Calculated properties

compound & symmetry & system & lab value & functional & remark & result \\
\hline
TaNbN2 & P-6m2 & 1 + 1 superlattice & - & LDA & - & density of electronic states g(E) within roughly 0.4 eV on either side of the Fermi level 0.101 states/eV per atom \\
La3PbTe4 & Pm-3m & - & - & rev-vdW-DF2 & - & density of electronic states g(E) within roughly 0.4 eV on either side of the Fermi level 0.583 states/eV per atom; highest Gamma-point phonon wavenumber of the calculated cell 140.8 1/cm \\
MgPb3Se4 & Pm-3m & - & - & revPBE & - & density of electronic states g(E) within roughly 0.4 eV on either side of the Fermi level 0.036 states/eV per atom \\
fcc Pt & - & - & - & optB88-vdW & - & density of electronic states g(E) within roughly 0.4 eV on either side of the Fermi level 1.566 states/eV per atom \\
PdSb2 & Pa-3 & on the lattice of AuSb2 & - & PBEsol & - & density of electronic states g(E) within roughly 0.4 eV on either side of the Fermi level 0.415 states/eV per atom \\
Zr4C3N & Pm-3m & - & - & PBEsol & - & density of electronic states g(E) within roughly 0.4 eV on either side of the Fermi level 0.201 states/eV per atom; shear modulus (VRH average) 183.0 GPa; aggregate Young's modulus Y (VRH) 439.8 GPa; highest Gamma-point phonon wavenumber of the calculated cell 545.1 1/cm; formation energy referenced to the Fm$\bar{3}$m phases of ZrC and ZrN -39.84 meV per atom; Poisson's ratio from the Hill-averaged bulk and shear moduli 0.201 \\
fcc Ir & Fm$\bar{3}$m & - & - & r2SCAN & - & density of electronic states g(E) within roughly 0.4 eV on either side of the Fermi level 0.895 states/eV per atom \\
antiperovskite InSc$_{3}$C & Pm$\bar{3}$m & - & - & LDA & doubtful: the average over energy may be far from the value at the Fermi level itself, and can even change the other way & density of electronic states g(E) within roughly 0.4 eV on either side of the Fermi level 0.349 states/eV per atom \\
NbHfC$_{2}$ & P4/mmm & - & - & r2SCAN & doubtful & density of electronic states g(E) within roughly 0.4 eV on either side of the Fermi level 0.279 states/eV per atom \\
B1 TaC & - & - & plasma energy 7.9 eV (fit to optical phase data) & PW91 & - & density of electronic states g(E) within roughly 0.4 eV on either side of the Fermi level 0.322 states/eV per atom; Drude plasma energy ħω_p averaged over directions 8.110 eV; direction-averaged resistivity scaling figure of merit (ρ$_{0λ}$) 7.091 10⁻¹⁶ Ω m² \\
rock-salt ScN & - & - & - & PBEsol+SOC & - & density of electronic states g(E) within roughly 0.4 eV on either side of the Fermi level 0.042 states/eV per atom \\
PdRh & P4/mmm & - & - & revPBE & - & density of electronic states g(E) within roughly 0.4 eV on either side of the Fermi level 1.660 states/eV per atom \\
Cd & Fm-3m & - & - & LDA & doubtful & density of electronic states g(E) within roughly 0.4 eV on either side of the Fermi level 0.366 states/eV per atom \\
Au$_{3}$AgMg$_{4}$ & Im$\bar{3}$m & - & - & PBEsol & - & density of electronic states g(E) within roughly 0.4 eV on either side of the Fermi level 0.286 states/eV per atom; highest Gamma-point phonon wavenumber of the calculated cell 264.0 1/cm; formation energy referenced to the Pm$\bar{3}$m phases of MgAg and MgAu -5.329 meV per atom \\
bcc Mo & - & - & - & LAK & - & density of electronic states g(E) within roughly 0.4 eV on either side of the Fermi level 0.555 states/eV per atom \\
Pt$_{3}$Rh & Pm$\bar{3}$m & - & Pt3Rh (alloy, Fm-3m): Young's modulus 201.3 GPa (compiled from Darling) & PBEsol & - & density of electronic states g(E) within roughly 0.4 eV on either side of the Fermi level 1.570 states/eV per atom; shear modulus (VRH average) 97.57 GPa; aggregate Young's modulus Y (VRH) 263.3 GPa; highest Gamma-point phonon wavenumber of the calculated cell 210.4 1/cm; mixing enthalpy (reference states: Pt and Rh, both in space group Fm$\bar{3}$m) -8.453 meV per atom; Poisson's ratio from the Hill-averaged bulk and shear moduli 0.349 \\
B2 FeTi & - & - & - & SCAN & - & density of electronic states g(E) within roughly 0.4 eV on either side of the Fermi level 0.256 states/eV per atom \\
CdPb & P4/mmm & - & - & PBEsol & - & density of electronic states g(E) within roughly 0.4 eV on either side of the Fermi level 0.401 states/eV per atom; shear modulus (VRH average) 9.27 GPa; aggregate Young's modulus Y (VRH) 26.22 GPa; highest Gamma-point phonon wavenumber of the calculated cell 99.19 1/cm; Poisson's ratio from the Hill-averaged bulk and shear moduli 0.414; v$_{L}$ (polycrystal) 2.491 km s⁻¹ \\
ScLaAs$_{2}$ & P4/mmm & - & - & PBEsol & - & density of electronic states g(E) within roughly 0.4 eV on either side of the Fermi level 0.182 states/eV per atom; shear modulus (VRH average) 45.34 GPa; aggregate Young's modulus Y (VRH) 113.4 GPa; highest Gamma-point phonon wavenumber of the calculated cell 221.3 1/cm; formation energy referenced to the Fm$\bar{3}$m phases of ScAs and LaAs 161.9 meV per atom; Poisson's ratio from the Hill-averaged bulk and shear moduli 0.251 \\
rock-salt ZrC & Fm$\bar{3}$m & - & - & PBE & - & density of electronic states g(E) within roughly 0.4 eV on either side of the Fermi level 0.164 states/eV per atom \\
TaZrC$_{2}$ & P4/mmm & 1/1 SL & - & PBE & doubtful & density of electronic states g(E) within roughly 0.4 eV on either side of the Fermi level 0.276 states/eV per atom \\
RuP$_{2}$ & Immm & - & - & PBEsol & - & density of electronic states g(E) within roughly 0.4 eV on either side of the Fermi level 0.331 states/eV per atom; Drude plasma energy ħω_p averaged over directions 5.247 eV; direction-averaged resistivity scaling figure of merit (ρ$_{0λ}$) 13.21 10⁻¹⁶ Ω m² \\
TiLu$_{3}$N$_{4}$ & Pm$\bar{3}$m & - & - & LAK & doubtful & density of electronic states g(E) within roughly 0.4 eV on either side of the Fermi level 0.182 states/eV per atom \\
ordered SnSb$_{0.25}$As$_{0.75}$ & Pm$\bar{3}$m & - & - & PBE & doubtful & density of electronic states g(E) within roughly 0.4 eV on either side of the Fermi level 0.410 states/eV per atom \\